Al5InP3Sb3 (P3m1, No. 156) by HSE (remark: without LO-TO splitting) => highest Γ-point phonon frequency 445 cm⁻¹
Ag2BaCdZn (F222, No. 22) by SevenNet-l3i5 (machine-learned potential) (remark: without LO-TO splitting) => highest Γ-point phonon frequency 126 cm⁻¹
high-pressure clinoenstatite (MgO3Si) (C2/c, No. 15), pressure: 8 GPa by optPBE-vdW (remark: without LO-TO splitting) => highest Γ-point phonon frequency 1068 cm⁻¹; vs experiment: MgO3Si (R-3) at ambient pressure: highest zone-centre phonon 802 cm⁻¹ (powder, 293 K, Raman spectroscopy)
Ba2Ag2SeTeF2 (P4mm) by HSE (remark: without LO-TO splitting) => highest Γ-point phonon frequency 250 cm⁻¹
CoIn2NiSb2 (R3m, No. 160), biaxially strained by +1% in the (10-10) plane by GGA-PBEsol (remark: without LO-TO splitting) => highest Γ-point phonon frequency 193 cm⁻¹
CoTi3 (Immm, No. 71), +1.5% [100]/[001] shear strain by MEAM (force field) (remark: doubtful: it relaxed to a cell whose proportions differ from the given one's by over 8%; without LO-TO splitting) => highest Γ-point phonon frequency 320 cm⁻¹
Hg6MgTe7 (R3m, No. 160), under uniaxial strain of +0.8% in the [0001] direction by PET-MAD-S 1.6+D3(BJ) (machine-learned potential) (remark: without LO-TO splitting) => highest Γ-point phonon frequency 267 cm⁻¹
RaSe3Sr2 (P-3m1, No. 164) by PET-MAD-S 1.6 (machine-learned potential) (remark: without LO-TO splitting) => highest Γ-point phonon frequency 190 cm⁻¹
BaMg2Zn2 (C2/m, No. 12) by MACE-MPA-0 (machine-learned potential) (remark: without LO-TO splitting) => highest Γ-point phonon frequency 212 cm⁻¹
Al2CaS4 (P-42m, No. 111) by HSE (remark: without LO-TO splitting) => highest Γ-point phonon frequency 500 cm⁻¹
Cs2H4Pd (P4_2/mnm, No. 136), under uniaxial strain of +2.4% in the [001] direction by GGA-PBEsol (remark: without LO-TO splitting) => highest Γ-point phonon frequency 1866 cm⁻¹
La2Ge2Se (R-3m), at 2 GPa by r²SCAN (remark: without LO-TO splitting) => highest Γ-point phonon frequency 181 cm⁻¹